Relaxed structures from a DFT study of K on Y's site in YOF (R-3m)

They can include metastable forms and reference structures, such as a clean host or a free molecule. Learned potentials proposed many of the starting structures, and made any amorphous part.

A periodic cell (F22KO22Y21, charge +2, net moment 2 μB), relaxed in DD-RSH-CAM with forces of up to 0.26 eV/Å left:
66
Lattice="7.5924 -6.5752 0 -7.5924 -2.1917 6.2998 -1.8981 -7.6711 -6.2998" pbc="T T T"
F 0.142 -8.8 -5.722
F 1.892 -12.034 -5.522
Y -1.675 -9.674 -4.92
Y 3.842 -13.165 -4.692
Y 1.934 -9.92 -4.465
O -1.852 -7.604 -4.335
O 1.909 -14.212 -3.966
O 1.932 -7.736 -4.031
O 3.848 -11.076 -3.906
O -0.073 -10.843 -3.86
O -2.675 -9.966 -2.885
O 0.215 -6.481 -2.353
O 1.991 -9.889 -2.281
O 5.721 -9.826 -2.284
O -3.951 -6.565 -2.303
O 0.067 -13.166 -2.218
Y 1.885 -7.672 -1.753
Y 5.675 -7.653 -1.782
Y 3.897 -10.868 -1.693
Y -5.772 -7.852 -1.697
Y 0.011 -4.434 -1.737
Y 0.244 -11.05 -1.611
K -1.859 -7.736 -1.64
Y -4.039 -11.122 -1.436
F -1.898 -11.651 -0.98
F -7.617 -8.83 -0.752
F 0.026 -2.125 -0.794
F -5.752 -12.173 -0.656
F 0.077 -8.957 -0.684
F 3.769 -8.792 -0.659
F 2.081 -11.929 -0.562
F -3.964 -8.965 -0.601
F -1.965 -5.395 -0.626
F 1.912 -5.393 -0.584
F -1.928 -14 0.502
F -0.023 -11.072 0.701
F 5.657 -7.827 0.71
F -5.753 -7.651 0.653
F 1.884 -7.617 0.69
F -0.067 -4.269 0.746
F -3.802 -11.162 0.761
F -1.903 -7.702 0.862
F -3.452 -4.163 1.072
Y -0.053 -8.781 1.704
Y 3.615 -8.643 1.668
Y -1.898 -5.672 1.702
Y -1.871 -12.076 1.794
Y -3.817 -8.793 1.757
Y -7.527 -8.735 1.771
Y -5.717 -5.507 1.772
Y 1.894 -5.399 1.788
O 1.828 -9.853 2.225
O -1.93 -9.894 2.288
O -7.602 -6.566 2.311
O -3.834 -6.621 2.285
O 0.047 -6.545 2.289
O -1.497 -3.03 2.631
O -3.823 -2.305 3.92
O -3.816 -8.782 4.019
O -0.042 -8.733 3.956
O -5.704 -5.481 3.987
O -1.946 -5.477 3.975
Y -3.858 -6.619 4.543
Y 0.002 -6.57 4.518
Y -5.759 -3.301 4.456
F -1.919 -7.698 5.628

A periodic cell (F22KO22Y21, charge +1, net moment 1 μB), relaxed in DD-RSH-CAM with forces of up to 0.25 eV/Å left:
66
Lattice="7.5924 -6.5752 0 -7.5924 -2.1917 6.2998 -1.8981 -7.6711 -6.2998" pbc="T T T"
F -0.449 -8.517 -5.168
Y 3.603 -13.031 -4.881
Y -1.924 -10.073 -4.545
Y 1.921 -9.825 -4.538
O 0.077 -10.993 -4.052
O 1.931 -14.174 -3.969
O 3.779 -10.997 -3.983
O -2.414 -7.407 -3.572
O -3.281 -6.88 -2.785
O -1.885 -10.168 -2.379
O 0.199 -6.472 -2.379
O -0.017 -13.177 -2.252
O 1.946 -9.804 -2.309
O 5.709 -9.81 -2.319
Y 0.04 -10.976 -1.778
Y 5.739 -7.658 -1.785
Y 1.912 -7.63 -1.751
Y -3.817 -10.958 -1.742
Y 3.854 -10.76 -1.703
Y -5.817 -7.806 -1.715
Y -0.014 -4.392 -1.741
K -1.673 -7.829 -1.29
F 2.35 -12.305 -1.168
F -7.54 -8.844 -0.691
F 3.877 -8.713 -0.672
F 1.929 -5.456 -0.653
F 0.046 -2.206 -0.68
F -1.955 -12.193 -0.609
F -5.901 -11.887 -0.557
F -3.981 -8.79 -0.649
F -1.986 -5.318 -0.633
F 0.28 -8.921 -0.519
F 0.145 -11.193 0.516
F 3.787 -4.304 0.57
F -1.891 -14.447 0.74
F -3.77 -10.999 0.683
F -5.795 -7.551 0.67
F 1.974 -7.604 0.749
F 5.818 -7.582 0.726
F -0.001 -4.4 0.724
F -3.969 -4.324 0.656
F -1.89 -7.653 1.031
Y -1.883 -12.064 1.714
Y -3.751 -8.777 1.719
Y 3.767 -8.765 1.736
Y -1.961 -5.49 1.747
Y 0.018 -8.713 1.765
Y -7.446 -8.644 1.77
Y 1.888 -5.49 1.757
Y -5.717 -5.447 1.773
O -5.637 -9.844 2.222
O -1.984 -3.313 2.242
O -1.829 -9.917 2.25
O 1.849 -9.843 2.314
O -3.864 -6.56 2.277
O -7.625 -6.515 2.316
O 0.007 -6.518 2.333
O -3.834 -2.228 3.939
O -3.766 -8.775 3.964
O -0.01 -8.731 4.016
O -5.714 -5.47 3.99
O -1.981 -5.452 4.018
Y -3.861 -6.583 4.493
Y -0.034 -6.539 4.549
Y -5.74 -3.292 4.525
F -1.941 -7.643 5.511

A periodic cell (F22KO22Y21), relaxed in DD-RSH-CAM with forces of up to 0.21 eV/Å left:
66
Lattice="7.5924 -6.5752 0 -7.5924 -2.1917 6.2998 -1.8981 -7.6711 -6.2998" pbc="T T T"
F -0.423 -8.515 -5.279
Y 3.648 -13.067 -4.815
Y 1.922 -9.835 -4.553
Y -1.955 -9.972 -4.491
O 1.927 -7.682 -4.057
O 0.06 -10.951 -4.05
O 3.79 -10.955 -4.04
O -2.433 -7.4 -3.594
O -3.438 -6.797 -2.702
O -1.887 -10.178 -2.352
O 0.018 -13.165 -2.286
O 1.964 -9.863 -2.318
O 5.705 -9.835 -2.331
O 0.24 -6.455 -2.347
Y 0.045 -10.985 -1.776
Y 3.886 -10.907 -1.79
Y -5.708 -7.777 -1.803
Y 5.721 -7.679 -1.784
Y -3.818 -10.959 -1.739
Y 1.924 -7.673 -1.749
Y 0.004 -4.378 -1.727
K -1.728 -7.784 -1.329
F 2.256 -12.273 -1.011
F -7.514 -8.802 -0.762
F 3.854 -8.775 -0.707
F 0.035 -2.189 -0.717
F -1.926 -12.185 -0.623
F -5.875 -11.897 -0.588
F 0.247 -8.927 -0.561
F -3.997 -8.815 -0.619
F 1.936 -5.428 -0.639
F -1.93 -5.295 -0.596
F 0.114 -11.153 0.557
F 3.793 -4.301 0.592
F -1.867 -14.411 0.678
F -3.77 -10.986 0.666
F -5.791 -7.603 0.736
F 1.936 -7.621 0.7
F 5.763 -7.623 0.656
F -3.923 -4.356 0.685
F 0.006 -4.342 0.747
F -1.903 -7.655 1.028
Y -1.885 -12.059 1.7
Y -3.788 -8.779 1.727
Y 3.761 -8.771 1.694
Y 0.009 -8.723 1.75
Y 1.88 -5.46 1.734
Y -7.52 -8.658 1.817
Y -5.711 -5.465 1.756
Y -1.945 -5.474 1.754
O -1.847 -9.913 2.252
O 1.85 -9.845 2.297
O -3.851 -6.565 2.29
O -7.626 -6.514 2.319
O 0.014 -6.524 2.317
O 3.773 -6.537 2.26
O -1.98 -3.296 2.252
O -3.822 -2.223 3.914
O -3.778 -8.777 3.976
O -0.017 -8.733 3.999
O -5.702 -5.456 3.982
O -1.965 -5.455 4.022
Y -3.851 -6.581 4.509
Y 0.003 -6.541 4.546
Y -5.732 -3.268 4.521
F -1.933 -7.649 5.515

A periodic cell (F22KO22Y21, charge -1, net moment 1 μB), relaxed in DD-RSH-CAM:
66
Lattice="7.5924 -6.5752 0 -7.5924 -2.1917 6.2998 -1.8981 -7.6711 -6.2998" pbc="T T T"
F -0.049 -8.736 -5.59
Y 3.683 -13.081 -4.566
Y -1.893 -10.021 -4.56
Y 1.912 -9.841 -4.578
O 3.8 -10.916 -4.051
O -1.89 -7.687 -4.128
O 0.059 -10.989 -4.042
O -1.899 -10.116 -2.406
O -3.99 -6.458 -2.413
O 0.208 -6.459 -2.408
O 0.004 -13.155 -2.3
O -5.707 -9.876 -2.337
O 1.918 -9.855 -2.336
O 5.689 -9.852 -2.322
Y -3.798 -10.957 -1.756
Y 0.014 -10.957 -1.752
Y 3.796 -10.962 -1.759
Y -5.682 -7.668 -1.764
Y 1.898 -7.669 -1.754
Y -0.009 -4.387 -1.76
Y 5.696 -7.677 -1.739
K -1.895 -7.675 -1.531
F -1.889 -12.131 -0.653
F -5.722 -12.043 -0.683
F 1.865 -12.035 -0.662
F -7.568 -8.762 -0.702
F 3.818 -8.75 -0.681
F 1.934 -5.451 -0.655
F -0.009 -2.205 -0.689
F 0.151 -8.85 -0.631
F -3.957 -8.842 -0.627
F -1.902 -5.302 -0.611
F -1.887 -14.337 0.723
F -3.76 -10.982 0.664
F -0.028 -10.961 0.703
F 1.905 -7.654 0.692
F -5.705 -7.622 0.715
F 5.74 -7.644 0.714
F -3.865 -4.374 0.694
F 0.036 -4.404 0.716
F 3.815 -4.374 0.68
F -1.899 -7.669 0.923
Y -1.897 -12.043 1.729
Y -3.767 -8.765 1.733
Y -0.009 -8.759 1.738
Y 3.781 -8.776 1.723
Y -7.463 -8.687 1.737
Y -1.928 -5.503 1.74
Y 1.895 -5.504 1.745
Y -5.709 -5.438 1.738
O -5.639 -9.872 2.247
O -1.944 -3.325 2.248
O -1.894 -9.879 2.312
O 1.877 -9.844 2.304
O -3.838 -6.557 2.309
O 0.013 -6.563 2.32
O 3.763 -6.599 2.257
O -7.594 -6.524 2.269
O -3.788 -8.761 3.998
O -0.005 -8.764 4.014
O -5.704 -5.459 4.006
O -1.91 -5.486 4.004
Y -3.815 -6.573 4.545
Y 0.002 -6.571 4.565
Y -5.7 -3.274 4.56
F -1.912 -7.663 5.595

A periodic cell (F22KO22Y21, charge -2), relaxed in DD-RSH-CAM with forces of up to 0.18 eV/Å left:
66
Lattice="7.5924 -6.5752 0 -7.5924 -2.1917 6.2998 -1.8981 -7.6711 -6.2998" pbc="T T T"
F 0.064 -8.801 -5.653
Y 1.932 -9.875 -4.574
Y 3.822 -13.168 -4.525
Y -1.889 -9.856 -4.535
O -1.888 -7.687 -4.211
O 0.064 -10.965 -4.034
O 3.834 -10.937 -4.027
O 1.933 -7.707 -4.037
O -1.898 -10.123 -2.379
O -4.016 -6.454 -2.36
O 0.227 -6.446 -2.359
O 0.006 -13.154 -2.296
O -5.723 -9.883 -2.327
O 1.92 -9.871 -2.33
O 5.691 -9.837 -2.305
Y -3.785 -10.955 -1.765
Y 0.001 -10.953 -1.758
Y 3.791 -10.971 -1.756
Y -5.685 -7.668 -1.751
Y 1.89 -7.672 -1.759
Y 5.688 -7.672 -1.741
Y -0.008 -4.392 -1.743
K -1.897 -7.675 -1.589
F -5.676 -12.077 -0.714
F -1.894 -12.104 -0.664
F -7.6 -8.775 -0.702
F 3.777 -8.767 -0.699
F -0.007 -2.169 -0.694
F 1.835 -12.031 -0.627
F -3.962 -8.851 -0.622
F 0.152 -8.854 -0.627
F 1.963 -5.441 -0.631
F -1.899 -5.299 -0.606
F -1.889 -14.223 0.67
F -3.769 -10.988 0.674
F -0.044 -10.958 0.717
F 1.902 -7.65 0.7
F 5.636 -7.696 0.656
F -5.734 -7.645 0.723
F -3.865 -4.379 0.701
F 0.042 -4.367 0.713
F 3.853 -4.387 0.69
F -1.907 -7.659 0.913
Y -1.899 -12.048 1.734
Y -3.802 -8.76 1.728
Y -0.021 -8.752 1.729
Y 3.773 -8.775 1.726
Y -5.729 -5.474 1.744
Y -1.906 -5.478 1.729
Y 1.919 -5.473 1.744
Y -7.605 -8.776 1.774
O -1.913 -9.867 2.311
O 1.862 -9.861 2.299
O -3.835 -6.553 2.314
O 0.025 -6.552 2.309
O 3.776 -6.612 2.275
O -7.62 -6.536 2.289
O -1.95 -3.297 2.257
O -3.795 -8.757 3.999
O -0.009 -8.758 3.997
O -5.704 -5.466 4.015
O -1.899 -5.49 3.991
Y -3.804 -6.573 4.556
Y 0.005 -6.562 4.561
Y -5.703 -3.279 4.559
F -1.892 -7.671 5.588

A periodic cell (F22KO22Y21, charge +3, net moment 3 μB), relaxed in DD-RSH-CAM with forces of up to 0.12 eV/Å left:
66
Lattice="7.5924 -6.5752 0 -7.5924 -2.1917 6.2998 -1.8981 -7.6711 -6.2998" pbc="T T T"
F 0.147 -8.775 -5.716
Y -1.67 -9.669 -4.898
Y 3.821 -13.174 -4.68
Y 1.938 -9.909 -4.448
O -1.843 -7.585 -4.328
O 1.864 -7.668 -3.964
O 3.848 -11.085 -3.889
O -0.067 -10.821 -3.84
O -2.823 -9.914 -2.95
O 2.027 -9.888 -2.264
O -3.935 -6.563 -2.294
O 0.143 -6.537 -2.313
O 0.062 -13.167 -2.232
O 5.733 -9.817 -2.248
Y 5.695 -7.623 -1.771
Y 3.921 -10.898 -1.655
Y -5.763 -7.831 -1.717
Y 1.989 -7.745 -1.691
Y 0.001 -4.318 -1.67
Y 0.25 -11.059 -1.6
K -1.91 -7.817 -1.627
Y -4.048 -11.122 -1.431
F -1.898 -11.554 -1.077
F 0.034 -2.111 -0.786
F 0.101 -8.943 -0.684
F -7.616 -8.822 -0.739
F 3.787 -8.774 -0.662
F -1.865 -5.436 -0.658
F 1.876 -5.437 -0.65
F -5.764 -12.166 -0.649
F 2.082 -11.942 -0.565
F -3.976 -8.972 -0.579
F -1.879 -13.953 0.485
F -5.76 -7.641 0.636
F -0.045 -11.141 0.713
F 5.67 -7.813 0.708
F 1.9 -7.628 0.692
F -0.014 -4.246 0.726
F -3.806 -11.165 0.786
F 3.763 -4.357 0.776
F -1.918 -7.713 0.865
F -3.442 -4.183 0.953
Y -7.571 -8.749 1.601
Y -0.047 -8.782 1.708
Y 3.637 -8.664 1.673
Y -1.911 -5.674 1.702
Y -1.873 -12.086 1.839
Y -3.819 -8.794 1.774
Y -5.736 -5.53 1.778
Y 1.895 -5.408 1.783
O 1.843 -9.872 2.212
O -1.923 -9.896 2.299
O -3.846 -6.618 2.294
O 3.808 -6.551 2.326
O 0.037 -6.54 2.273
O -7.587 -6.662 2.391
O -1.534 -3.06 2.566
O -0.026 -8.723 3.95
O -3.821 -2.297 3.917
O -3.802 -8.784 4.032
O -5.712 -5.468 4.002
O -1.949 -5.476 3.97
Y -5.748 -3.291 4.445
Y -0.006 -6.561 4.502
Y -3.855 -6.612 4.558
F -1.905 -7.679 5.636

A periodic cell (F22KO22Y21, charge +4), relaxed in HSE06 with forces of up to 0.43 eV/Å left:
66
Lattice="7.5924 -6.5752 0 -7.5924 -2.1917 6.2998 -1.8981 -7.6711 -6.2998" pbc="T T T"
F 0.202 -8.725 -5.641
F 1.974 -11.963 -5.509
Y 4.118 -12.921 -4.93
Y -1.678 -9.588 -4.904
Y 1.965 -9.888 -4.439
O -1.797 -7.511 -4.308
O -0.139 -10.822 -3.875
O 2.003 -7.728 -3.926
O 3.919 -11.093 -3.801
O 2.845 -13.867 -3.337
O -2.947 -9.832 -3.016
O -5.705 -9.8 -2.376
O 0.229 -13.194 -2.324
O 1.99 -9.898 -2.268
O 3.825 -6.564 -2.185
O 0.201 -6.472 -2.206
O 5.757 -9.899 -2.101
K -1.809 -7.905 -1.655
Y 1.931 -7.661 -1.662
Y 5.732 -7.641 -1.7
Y 0.134 -4.368 -1.712
Y 0.244 -11.034 -1.605
Y 3.834 -10.855 -1.624
Y -4.019 -11.066 -1.4
Y -5.682 -7.755 -1.323
F -3.669 -6.438 -1.325
F -1.867 -11.428 -1.213
F 0.116 -2.112 -0.766
F -5.763 -12.092 -0.65
F 0.201 -8.928 -0.603
F 3.751 -8.776 -0.622
F -7.591 -8.713 -0.584
F 1.933 -11.969 -0.493
F -3.931 -9.009 -0.457
F 1.958 -5.326 -0.533
F -1.944 -13.746 0.413
F -0.237 -4.395 0.647
F -0.087 -11.055 0.749
F 5.723 -7.768 0.67
F -3.721 -11.237 0.799
F 2.002 -7.556 0.827
F -3.315 -4.267 0.789
F -5.661 -7.662 0.87
F -1.853 -7.651 0.859
Y -0.005 -8.785 1.719
Y 3.676 -8.817 1.664
Y 1.762 -5.297 1.731
Y -5.713 -5.522 1.825
Y -1.833 -12.037 1.94
Y -7.435 -8.751 1.914
Y -3.738 -8.779 1.866
Y -1.888 -5.667 1.85
O 3.977 -6.485 1.963
O 1.929 -9.9 2.21
O 0.069 -6.522 2.309
O -1.872 -9.874 2.392
O -7.574 -6.572 2.368
O -3.796 -6.587 2.368
O -1.59 -3.046 2.499
O 0.073 -8.719 3.971
O -5.647 -5.437 4.021
O -1.885 -5.431 4.019
Y 0.122 -6.559 4.494
Y -5.68 -3.247 4.502
Y -3.803 -6.583 4.603
F -1.796 -7.641 5.505

A periodic cell (F22KO22Y21, charge +3, net moment 1 μB), relaxed in HSE06 with forces of up to 0.58 eV/Å left:
66
Lattice="7.5924 -6.5752 0 -7.5924 -2.1917 6.2998 -1.8981 -7.6711 -6.2998" pbc="T T T"
F 0.157 -8.775 -5.708
Y -1.672 -9.678 -4.899
Y 3.825 -13.179 -4.681
Y 1.92 -9.909 -4.442
O -1.849 -7.594 -4.329
O 1.85 -7.656 -3.957
O 3.843 -11.088 -3.895
O -0.078 -10.827 -3.83
O -2.812 -9.927 -2.944
O 2.022 -9.891 -2.265
O 5.734 -9.824 -2.259
O -3.922 -6.55 -2.326
O 0.139 -6.544 -2.341
O 0.056 -13.16 -2.225
Y 5.686 -7.634 -1.771
Y 3.92 -10.914 -1.654
Y -5.738 -7.81 -1.716
K -1.908 -7.824 -1.658
Y 1.971 -7.738 -1.686
Y 0.003 -4.344 -1.681
Y 0.244 -11.053 -1.594
Y -4.052 -11.114 -1.421
F -1.901 -11.533 -1.003
F 0.036 -2.127 -0.791
F 0.093 -8.929 -0.685
F -7.613 -8.82 -0.743
F 3.781 -8.781 -0.662
F -1.861 -5.462 -0.676
F -5.774 -12.171 -0.648
F 2.081 -11.953 -0.563
F -3.958 -8.952 -0.585
F 1.877 -5.436 -0.64
F -1.878 -13.962 0.494
F -5.751 -7.638 0.642
F -0.028 -11.123 0.73
F 5.666 -7.816 0.703
F 1.903 -7.617 0.698
F -0.036 -4.266 0.738
F -3.832 -11.14 0.81
F -1.915 -7.713 0.843
F 3.761 -4.354 0.779
F -3.445 -4.194 0.948
Y -7.585 -8.741 1.6
Y -0.048 -8.786 1.703
Y 3.642 -8.665 1.68
Y -1.892 -5.673 1.697
Y -1.874 -12.077 1.829
Y -3.819 -8.787 1.769
Y -5.719 -5.527 1.781
Y 1.894 -5.406 1.791
O 1.85 -9.873 2.209
O -1.926 -9.895 2.293
O -3.83 -6.613 2.295
O 0.046 -6.551 2.272
O 3.813 -6.539 2.326
O -7.585 -6.655 2.38
O -1.552 -3.063 2.563
O -3.817 -2.286 3.918
O -3.808 -8.784 4.031
O -0.031 -8.73 3.951
O -5.707 -5.473 3.999
O -1.934 -5.468 3.97
Y -5.742 -3.289 4.442
Y -0.003 -6.568 4.503
Y -3.848 -6.611 4.555
F -1.906 -7.675 5.628

A periodic cell (F22KO22Y21, charge +2, atomic moments summing to 1.7 μB), relaxed in r2SCAN with forces of up to 0.27 eV/Å left:
66
Lattice="7.5924 -6.5752 0 -7.5924 -2.1917 6.2998 -1.8981 -7.6711 -6.2998" pbc="T T T"
F 0.141 -8.783 -5.712
Y -1.691 -9.706 -4.922
Y 3.822 -13.219 -4.682
Y 1.9 -9.905 -4.464
O -1.859 -7.64 -4.319
O 1.928 -7.731 -4.045
O 3.809 -11.113 -3.882
O -0.093 -10.85 -3.859
O -2.689 -9.961 -2.898
O 0.181 -6.503 -2.358
O -3.933 -6.43 -2.398
O 1.985 -9.89 -2.267
O 5.713 -9.844 -2.279
O 0.075 -13.15 -2.224
Y 5.668 -7.655 -1.774
Y -5.7 -7.748 -1.729
K -1.892 -7.72 -1.676
Y 1.871 -7.668 -1.742
Y 0.01 -4.451 -1.732
Y 0.222 -11.032 -1.606
Y 3.902 -10.888 -1.612
Y -4.039 -11.101 -1.425
F -1.896 -11.672 -0.938
F 0.011 -2.144 -0.812
F 0.045 -8.934 -0.689
F -7.602 -8.796 -0.723
F 3.763 -8.755 -0.657
F -5.776 -12.15 -0.638
F -3.919 -8.933 -0.605
F -1.911 -5.415 -0.618
F 1.901 -5.417 -0.592
F 2.067 -11.954 -0.548
F -1.943 -14.026 0.547
F -0.019 -11.061 0.713
F 5.656 -7.845 0.705
F -5.713 -7.647 0.659
F 1.858 -7.631 0.678
F -0.058 -4.296 0.731
F -3.793 -11.194 0.8
F -1.9 -7.703 0.83
F 3.79 -4.359 0.756
F -3.483 -4.198 0.967
Y -0.047 -8.779 1.695
Y -7.532 -8.743 1.748
Y 3.625 -8.668 1.673
Y -1.876 -5.66 1.702
Y -1.848 -12.076 1.801
Y -3.81 -8.785 1.75
Y -5.703 -5.51 1.786
Y 1.89 -5.417 1.769
O 1.846 -9.862 2.23
O -1.921 -9.895 2.284
O -7.588 -6.569 2.304
O -3.811 -6.604 2.292
O 3.784 -6.567 2.286
O 0.054 -6.55 2.298
O -1.546 -3.082 2.599
O -3.801 -2.268 3.927
O -3.822 -8.775 4.022
O -0.032 -8.731 3.968
O -5.693 -5.478 4.011
O -1.926 -5.459 3.986
Y 0.018 -6.57 4.547
Y -5.744 -3.281 4.481
Y -3.845 -6.614 4.567
F -1.918 -7.7 5.61

A periodic cell (F22KO22Y21, charge +4, net moment 2 μB), relaxed in DD-RSH-CAM with forces of up to 0.24 eV/Å left:
66
Lattice="7.5924 -6.5752 0 -7.5924 -2.1917 6.2998 -1.8981 -7.6711 -6.2998" pbc="T T T"
F 0.197 -8.744 -5.651
F 1.981 -11.973 -5.51
Y 4.115 -12.92 -4.938
Y -1.678 -9.587 -4.912
Y 1.962 -9.893 -4.45
O -1.79 -7.507 -4.336
O -0.133 -10.827 -3.886
O 2.004 -7.738 -3.931
O 3.924 -11.086 -3.812
O 2.836 -13.823 -3.323
O -2.928 -9.838 -3.012
O -5.704 -9.807 -2.372
O 0.215 -13.195 -2.319
O 1.988 -9.908 -2.273
O 3.825 -6.569 -2.186
O 0.224 -6.464 -2.214
O 5.757 -9.895 -2.11
Y 1.933 -7.667 -1.672
Y 5.737 -7.643 -1.705
Y 0.141 -4.362 -1.717
Y 0.241 -11.04 -1.607
Y 3.836 -10.849 -1.635
K -1.81 -7.875 -1.63
Y -4.014 -11.068 -1.401
Y -5.694 -7.756 -1.318
F -3.675 -6.412 -1.306
F -1.866 -11.443 -1.209
F 0.12 -2.108 -0.768
F -5.748 -12.096 -0.654
F 0.216 -8.927 -0.593
F 3.741 -8.789 -0.622
F -7.579 -8.716 -0.591
F 1.907 -11.984 -0.497
F -3.96 -9.014 -0.451
F 1.956 -5.307 -0.527
F -1.961 -13.76 0.408
F -0.084 -11.049 0.749
F 5.729 -7.763 0.65
F -0.224 -4.39 0.65
F -3.726 -11.239 0.789
F 2.027 -7.541 0.835
F -3.31 -4.254 0.808
F -5.671 -7.663 0.867
F -1.855 -7.663 0.897
Y -0.005 -8.792 1.724
Y 3.671 -8.816 1.662
Y 1.755 -5.299 1.729
Y -5.716 -5.523 1.82
Y -1.833 -12.038 1.932
Y -7.427 -8.752 1.915
Y -3.742 -8.78 1.868
Y -1.895 -5.67 1.856
O 3.989 -6.503 2.008
O 1.929 -9.899 2.209
O 0.062 -6.52 2.309
O -1.874 -9.88 2.391
O -7.575 -6.568 2.364
O -3.8 -6.591 2.368
O -1.585 -3.023 2.512
O 0.075 -8.721 3.971
O -5.651 -5.435 4.017
O -1.895 -5.437 4.014
Y 0.121 -6.561 4.49
Y -5.674 -3.251 4.501
Y -3.81 -6.584 4.601
F -1.797 -7.642 5.504

A periodic cell (F22KO22Y21, charge +3, net moment 1 μB), relaxed in DD-RSH-CAM with forces of up to 0.18 eV/Å left:
66
Lattice="7.5924 -6.5752 0 -7.5924 -2.1917 6.2998 -1.8981 -7.6711 -6.2998" pbc="T T T"
F 0.151 -8.781 -5.71
Y -1.668 -9.673 -4.899
Y 3.818 -13.166 -4.685
Y 1.93 -9.907 -4.438
O -1.85 -7.586 -4.342
O 1.855 -7.661 -3.951
O 3.847 -11.082 -3.897
O -0.067 -10.821 -3.835
O -2.809 -9.929 -2.948
O 2.026 -9.891 -2.257
O 5.733 -9.813 -2.257
O -3.93 -6.557 -2.3
O 0.141 -6.544 -2.322
O 0.055 -13.164 -2.228
Y 5.692 -7.629 -1.772
Y 3.924 -10.894 -1.659
Y -5.759 -7.831 -1.717
Y 1.987 -7.748 -1.686
Y 0 -4.324 -1.681
Y 0.241 -11.054 -1.598
K -1.909 -7.822 -1.628
Y -4.046 -11.116 -1.422
F -1.9 -11.526 -1.006
F 0.042 -2.125 -0.785
F 0.102 -8.94 -0.677
F -7.612 -8.825 -0.744
F 3.786 -8.773 -0.661
F -1.854 -5.439 -0.672
F 2.071 -11.957 -0.576
F -3.974 -8.963 -0.584
F 1.867 -5.44 -0.648
F -1.873 -13.961 0.483
F -5.761 -7.642 0.64
F -0.026 -11.123 0.726
F 5.671 -7.81 0.702
F 1.909 -7.627 0.692
F -0.027 -4.255 0.744
F -3.837 -11.145 0.797
F 3.754 -4.354 0.778
F -1.916 -7.711 0.866
F -3.439 -4.188 0.934
Y -7.576 -8.743 1.597
Y -0.049 -8.793 1.703
Y 3.64 -8.667 1.681
Y -1.897 -5.673 1.698
Y -1.878 -12.084 1.824
Y -3.827 -8.792 1.772
Y -5.728 -5.531 1.776
Y 1.891 -5.404 1.786
O 1.848 -9.874 2.212
O -1.929 -9.9 2.296
O -3.837 -6.615 2.293
O 0.044 -6.554 2.271
O 3.807 -6.548 2.325
O -7.592 -6.653 2.381
O -1.546 -3.053 2.569
O -3.818 -2.295 3.921
O -3.802 -8.785 4.034
O -0.027 -8.735 3.952
O -5.711 -5.474 3.994
O -1.937 -5.472 3.97
Y -5.737 -3.296 4.443
Y -0.005 -6.574 4.5
Y -3.851 -6.609 4.552
F -1.905 -7.672 5.633
F -3.867 -4.499 5.639

A periodic cell (F22KO22Y21, charge +2, atomic moments summing to 1.7 μB), relaxed in r2SCAN with forces of up to 0.53 eV/Å left:
66
Lattice="7.5924 -6.5752 0 -7.5924 -2.1917 6.2998 -1.8981 -7.6711 -6.2998" pbc="T T T"
F 0.134 -8.787 -5.703
Y -1.692 -9.719 -4.921
Y 3.82 -13.223 -4.677
Y 1.902 -9.912 -4.458
O -1.856 -7.644 -4.319
O 1.931 -7.736 -4.038
O 3.801 -11.121 -3.87
O -0.085 -10.857 -3.853
O -2.722 -9.944 -2.925
O 0.193 -6.497 -2.365
O -3.905 -6.418 -2.387
O 1.988 -9.891 -2.255
O 5.706 -9.841 -2.282
O 0.071 -13.156 -2.225
Y 5.67 -7.651 -1.777
Y -5.698 -7.738 -1.729
K -1.887 -7.725 -1.661
Y 1.88 -7.667 -1.735
Y 0.011 -4.445 -1.731
Y 0.224 -11.037 -1.604
Y 3.903 -10.886 -1.592
Y -4.039 -11.089 -1.434
F -1.898 -11.662 -0.929
F 0.016 -2.144 -0.809
F 0.056 -8.936 -0.685
F -7.604 -8.789 -0.72
F 3.77 -8.744 -0.66
F -5.772 -12.137 -0.643
F 2.059 -11.99 -0.562
F -3.915 -8.926 -0.609
F -1.898 -5.408 -0.616
F 1.9 -5.424 -0.598
F -1.949 -14.039 0.556
F -0.018 -11.057 0.715
F 5.664 -7.837 0.696
F -5.708 -7.657 0.667
F 1.863 -7.634 0.689
F 3.787 -4.36 0.742
F -0.048 -4.303 0.733
F -3.801 -11.186 0.795
F -1.894 -7.696 0.848
F -3.504 -4.205 0.935
Y -3.81 -8.783 1.747
Y -0.044 -8.778 1.697
Y -7.531 -8.749 1.738
Y 3.637 -8.669 1.679
Y -1.875 -5.647 1.701
Y -1.856 -12.077 1.798
Y -5.706 -5.51 1.778
Y 1.896 -5.427 1.768
O 1.849 -9.861 2.231
O -1.919 -9.895 2.284
O -7.595 -6.571 2.3
O -3.809 -6.598 2.29
O 0.049 -6.55 2.303
O 3.779 -6.573 2.284
O -1.589 -3.106 2.573
O -3.818 -2.254 3.941
O -3.819 -8.768 4.015
O -0.029 -8.732 3.969
O -5.692 -5.479 4.005
O -1.927 -5.458 3.993
Y 0.017 -6.573 4.547
Y -5.743 -3.281 4.481
Y -3.845 -6.611 4.564
F -1.916 -7.692 5.606
